Computed values

According to r²SCAN, a neutral Li interstitial in RbAsO2 (space group Pbcm) (32-atom cell) has a M_tot per cell of 1 μ_B and a maximum atom-resolved spin moment of 0.146 μ_B.

At the WC level, the HfTaSi (100) surface (space group P4/nmm, no. 129) (11.3-Å-thick slab) shows a calculated bandgap energy of 0.00 eV.

At the HISS level, Hg-site Pb in β-mercuric sulfide (space group F-43m, no. 216) (site fraction 1/16) shows a calculated maximum gap around the Fermi energy of 1.073 eV and a calculated HOMO-LUMO gap of 1.073 eV. Experiment gives HgS (F-43m) an optical gap of 0.54 eV (film, absorption edge from transmission and reflection).

According to HSE, a neutral Rb-site vacancy in ordered Rb0.5K1.5AuP (space group Pm, no. 6) (32-atom supercell, elemental reference states) (remark: doubtful: it includes the strain energy of another functional's geometry) has an energy of formation of 1.31 eV.